We ran PET-MAD-S 1.6 (machine-learned potential) on Ag$_{2}$PbSnS$_{4}$ (space group C2/m) (-1.6% uniaxial deformation along [100]) and found that its volume is 21 A^3/atom. We ran DFT (PBEsol) on VMo$_{3}$C$_{2}$ (space group Pc) and found that its volume is 12 A^3/atom. We ran GFN1-xTB (tight binding) on In$_{4}$PAs$_{2}$Sb (space group Cm) and found that its volume is 28 A^3/atom. When GeSSe (space group I2$_{1}$2$_{1}$2$_{1}$) is calculated with DFT (PBE), the volume is 28 A^3/atom. We ran CHGNet 0.3.0 (machine-learned potential) on vacancy-ordered double perovskite Cs2PtCl6 (space group Fm-3m) (-0.75% biaxial strain in the (001) plane) and found that its volume is 32 A^3/atom. As measured, unstrained Cs2PtCl6 (Fm-3m) has a volume of 29.41 Å³/atom (diffraction). When Na$_{2}$CaNI (space group P4/mmm) (-3% uniaxial deformation along [100]) is calculated with DFT (PBE), the volume is 23 A^3/atom. When PbGa (space group I-4m2) is calculated with PET-MAD-S 1.6 (machine-learned potential), the volume is 26 A^3/atom. We ran PET-OMat-S+D3(BJ) (machine-learned potential) on CsAuBr2Cl (space group Cm) (-2% biaxial strain in the (100) plane) and found that its volume is 32 A^3/atom.